DFT results

C (space group P6/mmm) by r²SCAN+D3 => cell volume per atom 9.3 Å³ per atom; vs measured: C (Fd-3m): volume = 5.67 Å³/atom (323 K, diffraction)
Rb$_{2}$Lu$_{2}$TeS$_{3}$ (space group No. 160) by r²SCAN+rVV10 => magnetic moment per atom 0.00 μB per atom
CaCr$_{2}$O$_{4}$ (space group No. 63), double counting: following, kelvin: 600 by PBEsol+DMFT at 600 K => proportion of states on the magnetic ions at the poorer edge of the DMFT band gap, defined as 0 if the gap is absent or set by a broad band 79 %, DMFT lasting moment m averaged over the Cr sites 2.9 μ_B
W$_{3}$Mo$_{2}$Te$_{6}$Cl$_{6}$ (space group No. 157) by r²SCAN+rVV10 => magnetic moment per atom 0.00 μB per atom
DyNi2B6 (space group Immm), no spin by PBE (remark: 4f levels left out) => computed band gap E$_{g}$ 0.00 eV
Ti3ZnSb2 (space group P-4m2) by r2SCAN => theoretical density 6.73 g/cm³, energy above the convex hull of competing phases 145 meV per atom, cohesion energy 3.82 eV atom⁻¹, N(E$_{F}$) 0.72 per eV per atom
Rb$_{2}$AgBiCl$_{6}$ (space group No. 87) by r²SCAN+rVV10 => computed band gap E$_{g}$ 2.48 eV
PrZn$_{2}$ (space group No. 227) by PBE => cell volume per atom 20.9 Å³ per atom
LiCuF$_{2}$ (space group No. 166) by r2SCAN => E$_{form}$ -2.22 eV atom⁻¹
KAgPdF$_{6}$ (space group No. 82) by HSE06 => computed direct gap E$_{g}$^dir 2.23 eV
FeTiS$_{2}$ (space group No. 11) by PBE => modulus of rigidity 54 GPa, Young's modulus E 134 GPa
Cs$_{2}$AgCuBr$_{6}$ (space group No. 139) by HSEsol => cell volume per atom 30.9 Å³ per atom
LuYCl$_{6}$ (space group No. 148) by r²SCAN+rVV10 => theoretical density 3.71 g/cm³, cohesion energy 4.74 eV atom⁻¹
HfTiTe (space group C2/m) by r²SCAN+rVV10 => E$_{form}$ -0.54 eV atom⁻¹
Tl$_{2}$Hg$_{3}$S$_{4}$ (space group No. 156) by PBEsol => magnetic moment per atom 0.00 μB per atom
Ag$_{3}$Pd$_{2}$Mo$_{2}$Cl$_{13}$ (space group No. 2) by r²SCAN+U+rVV10 => magnetic moment per atom 0.00 μB per atom
MnPtO$_{4}$ (space group No. 43) by r2SCAN => magnetic moment per atom 0.00 μB per atom
CsMnScTe$_{3}$ (space group No. 63) by r2SCAN => magnetic moment per atom 0.00 μB per atom
Rb$_{4}$TeBr$_{2}$ (space group No. 166) by HSE06 => computed band gap E$_{g}$ 2.80 eV
CsAgS$_{3}$ (space group No. 15) by r²SCAN+rVV10 => modulus of rigidity 9 GPa, Young's modulus E 23 GPa
Y$_{5}$Mg$_{3}$ (space group No. 229) by PBE => theoretical density 3.73 g/cm³, energy above the convex hull of competing phases 81 meV per atom, cohesion energy 3.18 eV atom⁻¹, N(E$_{F}$) 1.78 per eV per atom
LiLu$_{3}$O$_{5}$ (space group No. 63) by HSE06 => magnetic moment per atom 0.00 μB per atom
VSb (space group No. 63), no spin by r2SCAN => E$_{form}$ 0.04 eV atom⁻¹
Ag$_{3}$Sb (space group No. 123) by r2SCAN => cell volume per atom 20.2 Å³ per atom; vs measured: Ag3Sb (Pmm2): volume = 18.69 Å³/atom (diffraction)